First-principles data

Task: estimate the r²SCAN+rVV10 result for Ge3SiO8 (Immm).
Answer: V/N 9.0 Å3/atom

Task: estimate the TPSS result for Ni6FeMn (P4/mmm) (+3.6% (110) biaxial strain).
Answer: density of electronic states g(E) within roughly 0.2 eV on either side of the Fermi level 0.672 states/eV per atom, spin polarization around the Fermi energy -42.39 % and largest atomic spin magnetic moment 3.385 μ_B

Task: estimate the PW91 result for CaGa2Se4 (calcium selenogallate) (I-4).
Answer: formation energy -1.03 eV atom⁻¹

Task: estimate the r²SCAN result for HgCdH3F (Amm2).
Answer: electron effective mass m* 0.33 mₑ

Task: estimate the SevenNet-l3i5 (machine-learned potential) result for AlGaIn2O6 (R3) (remark: without LO-TO splitting).
Answer: highest-frequency Γ mode without LO–TO splitting 638 cm^-1

Task: estimate the r²SCAN result for PtIrGe2 (Pmn21).
Answer: cell length a 3.682 Å, cell length b 5.551 Å, length of lattice vector c 6.235 Å, density 13.88 g/cm³, average nearest-neighbor distance ⟨dNN⟩ 2.473 Å and min. Ir–1NN distance 2.486 Å

Task: estimate the mBJ result for LaScO3 (lanthanum scandate) (P3m1) (at a pressure of 8 GPa).
Answer: theoretical min. direct gap 4.914 eV
In the lab, LaScO3 (Pnma) at ambient pressure shows a band gap of 6.0 eV (onset of optical conductivity).

Task: estimate the AM05 result for Al2BiLaO6 (P4/nbm) (remark: doubtful: it includes the strain energy of another functional's geometry).
Answer: energy relative to the I-42m ordering 3.292 meV/atom

Task: estimate the LDA result for CuPt-ordered AlGaAs2 (R3m) (-1.5% [0001] uniaxial strain).
Answer: ⟨ε⊥⟩ 0.330 %

Q: What does GGA-PBE give for Ca2CuFe2P4 (Ibam)?
A: The largest atomic spin magnetic moment is 0.000 μ_B.

Q: What does rev-vdW-DF2 give for SbBP2 (P3m1) (at 4.5 GPa)?
A: The V/N is 17.8 Å3/atom.

Q: What does GGA-PBE give for WPt3 (I4/mmm) (-1.5% biaxial strain in the (001) plane) (remark: without LO-TO splitting)?
A: The highest-frequency Γ mode without LO–TO splitting is 191 cm^-1.

Task: estimate the PBE+D3(BJ) result for InAgBr2I2 (P2/m).
Answer: density 5.480 g/cm³, average nearest-neighbor distance ⟨dNN⟩ 2.801 Å, cell length a 6.553 Å, cell length b 4.194 Å, length of lattice vector c 7.049 Å and β (conventional cell) 95.52 degrees

Task: estimate the GGA-PBEsol result for Ni4Co2FeMn (C2/m) (-3.6% [001] uniaxial strain) (remark: doubtful).
Answer: E(ε) − E(0) 13.78 meV/atom

Q: What does rVV10 give for alpha-MoO3 (Pnma)?
A: The density is 4.624 g/cm³, the average nearest-neighbor distance ⟨dNN⟩ is 1.777 Å, the cell length a is 14.11 Å, the cell length b is 3.715 Å, the length of lattice vector c is 3.944 Å and the d_min(Mo–any atom) is 1.691 Å.
When it is measured, the density is 4.696 g/cm³ (299 K) and a = 3.97, b = 13.86, c = 3.71 Å (orthorhombic alpha, Pbnm setting, X-ray diffraction, on the paper's own axes).

Task: estimate the GGA-PBE result for CdZn2SnSe2Te2 (Cmm2).
Answer: harmonic mean of the directional hole effective masses 0.635 mₑ

Task: estimate the HSEsol result for PbTiBa2O6 (Amm2) (+3% (001) biaxial strain).
Answer: theoretical bandgap 1.23 eV

Q: What does GGA-PBE give for SnTi2Ba3O9 (P4/mmm) ((100) plane strained biaxially by +2.4%, remaining dimensions unchanged)?
A: The electron effective mass m* is 0.36 mₑ.

Q: What does rVV10 give for AlB3N4 (C2/m) (+0.5% (001) biaxial strain)?
A: The V/N is 9.4 Å3/atom.

Task: estimate the GW (G0W0 from PBE) result for cuprite (cuprous oxide) (-1.5% [111] uniaxial strain).
Answer: theoretical min. direct gap 1.237 eV
Measurements on unstrained Cu2O (Pn-3m) find a band gap of 2.1 eV (direct).

Task: estimate the PET-MAD-S 1.6 (machine-learned potential) result for Mg4Te3Se (P-43m).
Answer: V/N 31.7 Å3/atom

Q: What does SCAN give for rock salt lithium iodide?
A: The V/N is 27.3 Å3/atom.
When it is measured, the volume is 27.00 Å³/atom (diffraction).

Task: estimate the LDA result for Ga4TeSeS2 (P3m1) (-1.6% biaxial strain in the (0001) plane).
Answer: E(ε) − E(0) 4.548 meV/atom and average in-plane stress (tensile positive) -1.978 GPa

Task: estimate the PET-OMat-S (machine-learned potential) result for MoRu (P-6m2) (at 7.5 GPa).
Answer: V/N 14.3 Å3/atom